FeMnO3 in P21/m, pressure: 4 GPa by DFT (PBEsol) → net magnetization 1.40 Bohr magnetons per atom
Al5CoCu2NiRu in Amm2, uniaxially strained by -3.6% along [001] by rev-vdW-DF2 → net magnetization 0.00 Bohr magnetons per atom
ordered Ta0.5Nb0.5Co2 in P63mc by DFT (PBEsol) → net magnetization 0.15 Bohr magnetons per atom
MnTe4Ti in C2/m, (100) plane strained biaxially by -1.6% by r²SCAN+rVV10 → net magnetization 0.56 Bohr magnetons per atom
Cr3Co in Pm-3n by r²SCAN+SOC → net magnetization 0.65 Bohr magnetons per atom
CoFe2Ni3Re4 in P4mm by DFT (PBEsol) → net magnetization 0.57 Bohr magnetons per atom
Co2Ir12Ni in I4/m, (001) plane strained biaxially by -0.8% by r2SCAN meta-GGA → net magnetization 0.41 Bohr magnetons per atom
ilmenite-type nickel titanium trioxide by PBEsol+U → net magnetization 0.40 Bohr magnetons per atom; vs lab value: saturation moment per atom = 0.446 μB (in a saturating field, 1.5 K, pulsed-field magnetisation)
Ba4TiRu3O12 in R-3m, at 7.5 GPa by AM05 → net magnetization 0.11 Bohr magnetons per atom
triiron tetraselenide (Fe3Se4) in C2/m by DFT (PBEsol) → net magnetization 0.42 Bohr magnetons per atom; vs lab value: saturation moment per atom = 0.1671 μB (powder, experimental value quoted from Tewari 2020)
Al2Cu4NbTi in P4/mmm, (001) plane strained biaxially by +1% by DFT (PBEsol) (remark: doubtful) → net magnetization 0.08 Bohr magnetons per atom
AlF6NiTl in P312, +3.6% biaxial (0001) strain at constant perpendicular cell length by HSE06 hybrid DFT → net magnetization 0.22 Bohr magnetons per atom